Simulation summary

ordered Mg0.5Cd0.5S (Pmc2_1), (110) surface plane, 14.1 Å film
functional: r²SCAN+rVV10
ionization potential (IP): 6.5 eV

MgNb2Ir2 (P4/mbm), (100) surface plane, 15.3 Å film
functional: DFT-PBEsol
γ_surf: 2.7 J/m2

WPt5 (Cmmm), (010) surface, 17.6 Å film
functional: DFT (r2SCAN)
work function Φ: 5.1 eV

Fe13Ge3 (Pm-3m), Ru substituting for Ge, 1 in 6
functional: DFT (r2SCAN)
mean density of states in a window of roughly ±0.4 eV centred on EF: 0.594 states/eV per atom
spin polarization around the Fermi energy: -34.10 %
net spin magnetisation per cell: 68.77 μB
maximum spin magnetic moment on a single atom: 2.879 μB

Ni2Ag2Cu2Al9 (P3m1), neutral Ni vacancy (site 2 of 2), 45-atom cell
functional: DFT (r2SCAN)
mean density of states in a window of roughly ±0.4 eV centred on EF: 0.226 states/eV per atom

Sb2SeTe2 (C2/m), two-dimensional crystal, 2 layers
functional: r²SCAN+D3(BJ)
calculated band-gap energy: 0.4 eV
experiment: bulk Sb2SeTe2 (alloy, R-3m): band gap 0.38 eV (4.2 K, infrared transmission)

CuCdHgAlS4 (I-4)
functional: DFT-PBEsol
ΔHf: -0.6 eV atom⁻¹

Fe2Ge3 (P-4c2)
functional: hybrid DFT (HSE06)
calculated widest gap in the density of states around EF: 0.627 eV
calculated HOMO-LUMO gap: 0.627 eV

MgBeC (F-43m)
functional: WC
electron band mass: 0.28 m_0

Ni2V2O7 (C2/m), point defect S_O (2-fold site), 1 in 21
functional: DFT (r2SCAN)
net spin magnetisation per cell: 12 μB
maximum spin magnetic moment on a single atom: 1.679 μB

BiSb3SeTe5 (Pm)
functional: r²SCAN+D3(BJ)
onset energy of strong light absorption (abs. coeff. 10/μm): 1.025 eV
589 nm reflectivity: 64.65 %
index of refraction at 589 nm: 5.669
k at 589 nm: 4.436
index of refraction at 193 nm: 1.131
k at 193 nm: 1.188

Pd3AgS4 (P42/m), B substituting for S, 1 in 16
functional: DFT (r2SCAN)
unit cell dimension a: 6.629 Å
lattice constant c: 6.607 Å
average distance from the dopant site to its 4 nearest neighbors: 2.204 Å
change in cell volume per atom: -0.944 %

AlGeP (P3m1), (11-20) surface, 3.9 Å film
functional: HSEsol
conduction band minimum below the vacuum level: 4.0 eV

As2SSe2 (C2/m), point defect Cd_As (6-fold site), 1 in 12
functional: r²SCAN+D3(BJ)
unit cell dimension a: 13.63 Å
b-axis lattice constant: 3.647 Å
lattice constant c: 9.547 Å
average distance from the dopant site to its 6 nearest neighbors: 2.725 Å
change in cell volume per atom: -0.361 %

LaRhPdP2, film, in (100) orientation,, about 8 Å thick (on the ordered crystal's own axes)
functional: DFT-PBEsol
unit cell dimension a: 4.222 Å
b-axis lattice constant: 9.499 Å
avg. NN distance rNN: 2.482 Å
vertical distance between the top and bottom atoms: 6.655 Å

FePt2Ni (P4/mmm), point defect In_Ni, 1 in 8
functional: AM05
mean density of states in a window of roughly ±0.4 eV centred on EF: 1.004 states/eV per atom
spin polarization around the Fermi energy: -59.18 %
maximum spin magnetic moment on a single atom: 3.156 μB

Fr2Se (Fm-3m), (110) surface, 8.9 Å film
functional: DFT (r2SCAN)
conduction band minimum below the vacuum level: 1.7 eV

Cs2PdH2 (Pnnm), (001) surface plane, 16.3 Å film
functional: HISS+SOC
calculated band-gap energy: 2.4 eV

Mg4YCu (Cmmm), point defect Pb_Mg (site 2 of 6), 1 in 32
functional: DFT-PBEsol
substitution energy E_sub: -0.6 eV

Ti3Ru2Pt (P4/mmm), (101) surface plane, 11.7 Å film
functional: hybrid DFT (HSE06)
work function Φ: 3.6 eV

ordered Sc7Hf0.5Ti0.5 (Amm2)
functional: BEEF-vdW
mean density of states in a window of roughly ±0.4 eV centred on EF: 1.646 states/eV per atom

YIr2O6 (P-31m), (11-20) surface plane, 10.4 Å film
functional: DFT (LDA)
remark: not the ground state
mean density of states in a window of roughly ±0.2 eV centred on EF: 0.468 states/eV per atom

TiIrCuAl (F-43m), (110) surface plane, 6.4 Å film
functional: DFT (r2SCAN)
γ_surf: 1.9 J/m2

Zr3Ni2Si4 (C2/m), (110) surface plane, 10.8 Å film
functional: hybrid DFT (HSE06)
work function Φ: 3.7 eV

W2ReS3Se3 (Cm), two-dimensional crystal, 2 layers
functional: r²SCAN+D3(BJ)
avg. NN distance rNN: 2.428 Å
vertical distance between the top and bottom atoms: 9.768 Å
mean layer spacing: 6.340 Å

HfZr3CN3 (P4mm)
functional: DFT (r2SCAN)
V/N: 12 Å³/atom

Ti2RhNiSb2 (R3m), (11-20) surface plane, 10.5 Å film
functional: DFT-PBEsol
calculated band-gap energy: 0.0 eV

LaCu3P2 (C2/m), (100) surface plane, 13.2 Å film
functional: DFT-PBEsol
work function Φ: 3.5 eV

ordered In0.75Al0.25P0.5Sb0.5 (Cmm2), point defect As_Sb, 1 in 8
functional: DFT (r2SCAN)
unit cell dimension a: 8.574 Å
b-axis lattice constant: 8.644 Å
lattice constant c: 6.106 Å
average distance from the dopant site to its 4 nearest neighbors: 2.601 Å
change in cell volume per atom: -1.424 %

CaMg2Cu4 (I4/mcm), (101) surface plane, 11.1 Å film
functional: HISS
work function Φ: 3.6 eV

TiTaIr2 (P4/mmm), (110) surface, 8.2 Å film
functional: DFT-PBEsol
calculated band-gap energy: 0.0 eV

NbPtGe (Pnma)
functional: DFT (r2SCAN)
V/N: 16 Å³/atom